Simulation summary

| formula | symmetry | case | method | volume [Å³/atom] | expt. |
|---|---|---|---|---|---|
| Ca₂GaNiPt | Imm2 | external pressure of 1.5 GPa | HSE06 | 20.1 | - |
| WC-type VN | P-6m2 | - | PET-MAD-S 1.6 (machine-learned potential) | 8.5 | VN (Fm-3m): volume = 8.77 Å³/atom (diffraction) |
| AlGdO₃ | R3̄c | - | HSE06 | 10.3 | AlGdO3 (Pnma): volume = 10.38 Å³/atom (295 K, diffraction) |
| Sc2S3 | R-3 | - | PBEsol | 21.1 | - |